Calculated properties

SrAl₂ZrO₆ in P4/mmm, no. 123 | GW (G0W0@PBE) | theoretical E_g^dir 3.830 eV
wurtzite MgO in P63mc, -1% biaxial strain in the (10-10) plane | GW (G0W0@PBE) | theoretical E_g^dir 5.581 eV; vs experiment: unstrained MgO (Fm-3m): band gap 7.8 eV (direct)
GeC3O8 in C2 | HSE06@PBE | theoretical E_g^dir 6.034 eV
GaAlN₂ in Pmn2₁, no. 31, (100)-plane biaxial strain: -1.5% | PBE0@PBE | theoretical E_g^dir 5.152 eV
BaSe in P6₃/mmc, no. 194, P = 0.5 GPa, initial structure: wurtzite | GW (G0W0@LDA) | theoretical E_g^dir 3.306 eV; vs experiment: BaSe (phase not stated) at ambient pressure: smallest direct gap 3.66 eV (2 K, at X)
Pb₃SnTi₂O₉ in P4/mmm, no. 123 | PBEsol0 | theoretical E_g^dir 3.642 eV
HfSi₅N₈ in Pm, no. 6, in the unit cell of GeSi₅N₈ | PBE0@PBE | theoretical E_g^dir 5.372 eV
MgY₂GeO₆ in P4/mmm, no. 123 | DFT-PBEsol | theoretical E_g^dir 2.895 eV
LuNaSSe in I41md, +1.5% uniaxial strain along [110], other dimensions held | PBE0+D3(BJ)-ATM | theoretical E_g^dir 3.604 eV
Cu3PS4 in Pmn21 | DFT-r2SCAN | theoretical E_g^dir 1.452 eV
BiTaO4 in I41/amd, -2% uniaxial strain along [001] | DFT-PBEsol | theoretical E_g^dir 3.312 eV; vs experiment: unstrained BiTaO4 (P-1): band gap 2.77 eV (powder, UV-visible diffuse reflectance)
SrBaZr2O6 in Amm2 | vdW-DF-cx (remark: doubtful) | theoretical E_g^dir 3.441 eV
La₅ScO₉ in R3, no. 146 | WC | theoretical E_g^dir 3.860 eV
Rb₂AgInBr₆ in Fm3̄m, no. 225 | HSE03 | theoretical E_g^dir 0.951 eV
WSSe in P3m1, no. 156 | r2SCAN+rVV10 | theoretical E_g^dir 0.946 eV; vs experiment: WSSe (alloy, P63/mmc): optical gap 1.77 eV (1 layer, micro-photoluminescence peak)
MgB2ZrO6 in R-3, -2.25% biaxial strain in the (0001) plane | HSE06@PBE | theoretical E_g^dir 6.609 eV
Ge₂Bi₂SeTe₄ in Cm, no. 8, (001)-plane biaxial strain: +1% | WC | theoretical E_g^dir 0.271 eV
γ-CuBr, zinc-blende starting geometry | PBE+D3(BJ) | theoretical E_g^dir 0.493 eV; vs experiment: optical gap 2.96 eV (Z1)
Si₆GeC₅ in P31m, no. 157, (0001)-plane biaxial strain: -2% | HSE06@PBE | theoretical E_g^dir 2.024 eV
Cd6S5Se in Cm, +3% biaxial strain in the (001) plane | GLLB-SC | theoretical E_g^dir 2.043 eV
RbO₃Cl in R3m, no. 160 | DFT-HSE06 | theoretical E_g^dir 6.994 eV
SnPtS₄ in P2/m, no. 10 | HSE06@PBE | theoretical E_g^dir 1.693 eV
MoWS₄, ultrathin sheet, both in-plane lattice constants changed by +1.5% | DFT (LDA) | theoretical E_g^dir 1.662 eV
Cd3HgSeSTe2 in P3m1 | PBE0 | theoretical E_g^dir 1.140 eV